Mn9Au31 (P4/m): theory against experiment

Volume. Experiment gives 15.88 Å³/atom (diffraction). Calculations give 17.01 Å³/atom with r2SCAN.